Computed values

r²SCAN gives monoclinic PtIr₇Ge₇Si in Cm a density of electronic states g(E) within roughly 0.4 eV on either side of the Fermi level of 0.360 states/eV per atom.

WC predicts that a freestanding sheet of Ge₂SSe (remark: without LO-TO splitting) has a top zone-centre optical mode of 307 cm⁻¹.

HSE06@PBE gives a freestanding sheet of InTe (indium(II) telluride) (using the InSe cell parameters) a CBM depth below vacuum of 3.5 eV.

GGA-PBE gives wurtzite SiGe in P63mc (remark: without LO-TO splitting) a top zone-centre optical mode of 396 cm⁻¹. Experiment gives Si0.5Ge0.5 (diamond-type random alloy, Fd-3m) a highest zone-centre phonon of 490 cm⁻¹ (film, 300 K, Raman scattering).